Calculated properties

B1 CaS, at a pressure of 1.5 GPa
functional: PBEsol
computed E_gap: 2.19 eV
measured: CaS (Fm-3m) at ambient pressure: band gap = 4.41 eV

Sc₂AlGa₃N₆ [#8], at a pressure of 1.5 GPa
functional: HSE06
computed E_gap: 3.18 eV

KHF₂ [#140], +1.2% biaxial strain parallel to (110)
functional: HSE06@PBE
computed E_gap: 9.68 eV

KFeTe₂ [#15], +3% biaxial strain parallel to (010)
functional: PBE
computed E_gap: 0.30 eV

FeSbI [#31]
functional: PBEsol+U
computed E_gap: 0.27 eV

CsLaP₂O₇ [#123]
functional: r²SCAN+rVV10
computed E_gap: 0.00 eV

Ba2BiNbO6 [Amm2]
functional: HSE03
computed E_gap: 1.03 eV
measured: Ba2BiNbO6 (double perovskite, R-3): band gap = 2.8 eV (film, 300 K, UV-vis-NIR absorption)

PbSnO₃ [#99]
functional: HSEsol
computed E_gap: 2.42 eV
measured: PbSnO3 (Fd-3m): band gap = 2.8 eV (powder, UV-vis diffuse reflectance)